First-principles data

In3BiSe (P21/m, monoclinic), (100) surface, 6.5-Å-thick slab by r²SCAN => theoretical band gap 0.00 eV
Cd2Pb2PAs3 (C2, monoclinic) by DFT-LDA => theoretical band gap 0.00 eV
Ga2TeSe (C2/m, monoclinic), 2D slab, number of layers: 3 by DFT-LDA => theoretical band gap 0.72 eV [measured: GaTe0.5Se0.5 (alloy, monoclinic, C2/m): band gap = 1.8 eV (nanostructure, photoluminescence)]
Ta2NbSbO10 (Pm) by GGA-PBEsol => theoretical band gap 1.84 eV
Mn4GaGe (Cmcm, orthorhombic) by HSE => theoretical band gap 0.00 eV
Ta5Nb3O12 (P1, triclinic) by r²SCAN => theoretical band gap 0.56 eV
Ca2Pd2In3 (C2/m, monoclinic) by r²SCAN => theoretical band gap 0.00 eV
Pd2AgCu3, (101)-oriented slab, ~8 Å thick ({310} of the parent cubic lattice) by HISS => theoretical band gap 0.00 eV
Pu2Rh2In (P4/mbm, tetragonal), (100) surface, 11.1-Å-thick slab by HSE => theoretical band gap 0.00 eV
Li2ZrF6 (P-31m), (10-11) surface, 12.6 Å film by GGA-PBEsol => theoretical band gap 6.45 eV
Ag2SnSe3 (Cmc21, orthorhombic) by HSEsol => theoretical band gap 0.70 eV [measured: Ag2SnSe3 (phase not stated): band gap = 0.81 eV (293 K, photoelectric measurements)]
NpSe (Fm-3m), (110) surface, 10.1 Å film by r²SCAN => theoretical band gap 0.00 eV